Crystal & Symmetry & Case & Functional & Remark & Result & measured \\
\hline
D022 vanadium trialuminide & I4/mmm & biaxially strained by +3.6% in the (001) plane & GGA-PBEsol & - & cell volume per atom 15 Å³ per atom & - \\
Ba2BiTaO6 & Pmm2 & - & GGA-PBEsol & - & E_form -2.5 eV per atom & - \\
Sn₂GeSiO₈ & Cmmm & - & r²SCAN & - & average electron effective mass 0.25 m0 & - \\
Sr₂TiPbO₆ & I4/m & - & GGA-PBEsol & - & calculated bandgap 1.7 eV & - \\
Ca2BiTaO6 & Pmm2 & - & mBJ & doubtful & hole effective mass (harmonic mean over directions) 1.287 m0 & - \\
V3MoO6 & R3 & - & SCAN & - & N(E) within ~0.2 eV of E_F 0.615 states/eV per atom; spin polarisation in the vicinity of the Fermi level 39.74 %; highest spin magnetic moment among all atomic sites 1.787 μ_B & - \\
HZO (HfZrO₄) & P2₁2₁2 & - & SCAN & doubtful: it includes the strain energy of another functional's geometry & relative energy E_rel (reference: P4/nbm structure) -20.83 meV atom⁻¹ & - \\
BaAl₂ZrO₆ & P2₁/m & - & GGA-PBEsol & - & calculated lowest direct bandgap 2.625 eV & - \\
4H-zinc sulphide & - & biaxially strained by -1.6% in the (0001) plane & GGA-PBE & - & energy difference ΔE with respect to the unstrained lattice 4.897 meV atom⁻¹; average in-plane stress (tensile positive) -2.438 GPa & - \\
FeZn13 & C2/m & +2% biaxial strain in the (001) plane & LDA & - & N(E) within ~0.4 eV of E_F 0.311 states/eV per atom; spin polarisation in the vicinity of the Fermi level -8.03 %; highest spin magnetic moment among all atomic sites 0.527 μ_B & - \\
Li₂PtGa & F-43m & - & GGA-PBE & - & density 8.214 g/cm^3; mean nearest-neighbour distance 2.635 Å; lattice constant a 6.085 Å; ⟨d_NN⟩ (Pt site, 8-fold coordination) 2.635 Å & a = 6.069 Å (diffraction) \\
GaAlP₂ & R3m & biaxially strained by +2.4% in the (0001) plane & PET-OMAD-S (machine-learned potential) & - & energy difference ΔE with respect to the unstrained lattice 12.41 meV atom⁻¹; average in-plane stress (tensile positive) 3.957 GPa & - \\